compound & symmetry & case & experimental value & functional & volume [Å³/atom] \\
\hline
arsenopyrite-type RuSbS & - & - & - & PBEsol & 18.1 \\
CaGaH₅ & #4 & - & - & PBEsol & 10.1 \\
Cd₄SSeTe₂ & #25 & - & - & PET-MAD-S 1.6 (machine-learned potential) & 24.8 \\
GaAlNP & P3m1 & - & - & SevenNet-l3i5 (machine-learned potential) & 15.5 \\
Ir₂Rh₂Cu & #8 & - & - & r2SCAN+SOC & 13.6 \\
ordered Sn₀.₅Ge₀.₂₅Si₀.₂₅ & #25 & - & - & rMS-RPBEl & 28.2 \\
Sn₃Pb₅ & #215 & - & - & LDA & 35.6 \\
rhombohedral aluminum carbide & - & -3% uniaxial strain along [1-100] & unstrained Al4C3 (R-3m): volume = 11.42 Å³/atom (diffraction) & PBEsol & 11.3 \\